compound  symmetry  case  functional  result  experiment
TaBO4  I41/a  -  PBE0  theoretical electronic band gap 5.53 eV  -
TlCoCl3  Pm-3m  -  r2SCAN+U+rVV10  largest local moment 2.63 μ_B; spontaneous magnetization 0.00 T; magnetic energy difference ΔE = E_other − EFM (lowest-energy other order) -90 meV per magnetic atom  -
CsAsF₆  R3̄  -  PBE0  mean atomic volume 18.6 Å^3/atom  -
HfEu₂O₅  Cc  -  r2SCAN meta-GGA  net magnetic moment μ 1.50 Bohr magnetons per atom  -
Zn₃Pt₃BaSi₂  Cmcm  -  DFT (PBEsol)  net magnetic moment μ 0.00 Bohr magnetons per atom  -
Mn2CrCl7  R-3m  -  r2SCAN+rVV10  largest local moment 4.35 μ_B; spontaneous magnetization 0.40 T; magnetic energy difference ΔE = E_other − EFM (lowest-energy other order) -2 meV per magnetic atom  -
Cu₃BaAsS  P3m1  -  HSE06 hybrid DFT  theoretical minimum direct band gap 1.79 eV  -
Ba2CuRuO6  I4/mmm  -  r2SCAN meta-GGA  ρ_calc 6.77 g/cm3; energy of cohesion 5.00 eV atom⁻¹; Fermi-level density of states 0.54 per eV per atom  -
GaNaTe₂  I4/mcm  -  r2SCAN+rVV10  mean atomic volume 28.3 Å^3/atom  -
PdBaCsS₇  Cm  -  HSE06 hybrid DFT  theoretical minimum direct band gap 2.06 eV  -
TaCsN₂  I4̄2d  -  HSE06 hybrid DFT  theoretical minimum direct band gap 3.26 eV  TaCsN2 (Fd-3m): band gap 2.2 eV (powder, diffuse reflectance)
Ni₂CaAs₂  I4/mmm  -  r2SCAN meta-GGA  modulus of rigidity 46 GPa; Young's modulus 117 GPa  -
Mn₂CrLi₂As₃  R3̄m  -  r2SCAN meta-GGA  mean atomic volume 17.5 Å^3/atom  -
RbBaCuC4  R3m  -  HSE06 hybrid DFT  ΔEf 0.26 eV atom⁻¹  -
GaMg₂BiS₅  P3m1  gap: HSE06, wavelength: 500, thickness: 500  r2SCAN meta-GGA  theoretical Kane energy at the minimum direct band gap 0.62 eV  -
LiMn₂O₆As  P1̄  -  r2SCAN+U  ρ_calc 4.40 g/cm3; decomposition energy ΔEd (compound minus competing phases) 15 meV/atom  -
YLaPS  I4₁md  -  r2SCAN meta-GGA  mean atomic volume 24.4 Å^3/atom  -
LuOF  R3̄m  -  HSE06+D3  mean atomic volume 13.5 Å^3/atom  -
CdPd₂Sr  Pnma  -  r2SCAN meta-GGA  net magnetic moment μ 0.00 Bohr magnetons per atom  -
VTaSr₂O₆  P4/mbm  -  r2SCAN+U  largest local moment 1.43 μ_B; spontaneous magnetization 0.00 T; magnetic energy difference ΔE = E_other − EFM (lowest-energy other order) -81 meV per magnetic atom  -
K2Na3Te3  I4/m  -  r2SCAN+rVV10  ΔEf -1.08 eV atom⁻¹  -
Ni₁₆Mn₇Si₆  Fm3̄m  -  r2SCAN+rVV10  ΔEf -0.44 eV atom⁻¹  -
Mn₃Ba₂As₄  Imm2  -  HSE06 hybrid DFT  theoretical electronic band gap 0.32 eV  -
AgPS₃  C2/m  -  r2SCAN meta-GGA  ΔEf -0.24 eV atom⁻¹  -